CaRh3SiGe (P-6m2, hexagonal); HSE (remark: without LO-TO splitting); top optical phonon: 396 cm-1
Sn2S3Se (P-1, triclinic), ε_biax = +1.6% in the (100) plane; rVV10 (remark: without LO-TO splitting); top optical phonon: 290 cm-1
Ga5AlAs6 (C222, orthorhombic); PET-OMat-S (machine-learned potential) (remark: without LO-TO splitting); top optical phonon: 345 cm-1
CsRbK2Cd4As4 (C2/m, monoclinic); MACE-MPA-0 (machine-learned potential) (remark: without LO-TO splitting); top optical phonon: 191 cm-1
Ca2Zn2SeS3 (C2, monoclinic); GGA-PBEsol (remark: without LO-TO splitting); top optical phonon: 334 cm-1
SrAg5 (P6/mmm, hexagonal), ε_biax = -1.5% in the (11-20) plane; r²SCAN (remark: without LO-TO splitting); top optical phonon: 189 cm-1
Zr3InB4 (Pmmm); HSE (remark: without LO-TO splitting); top optical phonon: 792 cm-1
Cs2ThBr5I (I4mm, tetragonal); HSE (remark: without LO-TO splitting); top optical phonon: 186 cm-1
Na2TeO4 (I-42m); r²SCAN (remark: without LO-TO splitting); top optical phonon: 799 cm-1
Ba6Sr2MgCa3 (Imm2, orthorhombic), +1.5% uniaxial strain parallel to [100]; GAM (remark: without LO-TO splitting); top optical phonon: 147 cm-1
Ca4PCl5 (C2/m), +1% uniaxial strain along [100]; GGA-PBEsol (remark: without LO-TO splitting); top optical phonon: 292 cm-1
ZrO2 (R-3m, rhombohedral); r2SCAN+D3(BJ) (remark: without LO-TO splitting); top optical phonon: 597 cm-1; vs experimental value: ZrO2 (monoclinic, P21/c): highest zone-centre phonon 757 cm⁻¹ (highest Raman-active mode, Raman spectroscopy)
HgTe (P42/mnm); PBEsol+D3(BJ) (remark: without LO-TO splitting); top optical phonon: 152 cm-1; vs experimental value: HgTe (zinc blende, F-43m): highest zone-centre phonon 116 cm⁻¹ (film, 1.5 K, resonant Raman scattering)
Cs2MgC2O6 (R-3m, rhombohedral); r²SCAN (remark: without LO-TO splitting); top optical phonon: 1417 cm-1
ScAl5N6 (P-4m2), -0.8% biaxial strain in the (110) plane; r²SCAN (remark: without LO-TO splitting); top optical phonon: 860 cm-1
orthorhombic ZrMo2O8, -1% uniaxial strain parallel to [010]; GGA-PBEsol (remark: without LO-TO splitting); top optical phonon: 999 cm-1
cubic perovskite RbCaH3; optB88-vdW (remark: without LO-TO splitting); top optical phonon: 1122 cm-1
CsK4CuO2Se (P4/mmm, tetragonal), +0.75% uniaxial strain parallel to [001]; r2SCAN+D3(BJ)-ATM (remark: without LO-TO splitting); top optical phonon: 637 cm-1
Y3Ru2Ni (P4/mmm, tetragonal), ε_biax = +1% in the (110) plane; r²SCAN (remark: without LO-TO splitting); top optical phonon: 216 cm-1
RbLaAu2Br6 (R3, rhombohedral); MACE-MPA-0 (machine-learned potential) (remark: without LO-TO splitting); top optical phonon: 157 cm-1
NaGeSb (P6_3mc, hexagonal), +2% biaxial strain parallel to (0001), zero out-of-plane strain; PET-OMat-S (machine-learned potential) (remark: without LO-TO splitting); top optical phonon: 210 cm-1
MnFe2Al3 (P4/mmm), at 4 GPa; GGA-PBEsol (remark: without LO-TO splitting); top optical phonon: 367 cm-1
Sc2O2Se (P-3m1, trigonal); GGA-PBEsol (remark: without LO-TO splitting); top optical phonon: 494 cm-1
Mg2CdZn2S5 (R3m, rhombohedral); GGA-PBEsol (remark: without LO-TO splitting); top optical phonon: 400 cm-1